How well do first-principles methods describe zircon-type PrCrO4?

Lattice constant a: calculated: DFT-PBEsol 7.219 Å | lab: 7.344 Å (diffraction)
Volume: calculated: DFT (r2SCAN) 14.12 Å³/atom; DFT-PBEsol 13.7 Å³/atom; r²SCAN+U 14.64 Å³/atom; hybrid DFT (HSE06) 14.57 Å³/atom; PET-OMat-S (machine-learned potential) 15.03 Å³/atom | lab: 14.45 Å³/atom (diffraction)
Lattice constant c: calculated: DFT-PBEsol 6.309 Å | lab: 6.427 Å (powder X-ray diffraction); 6.428 Å (diffraction)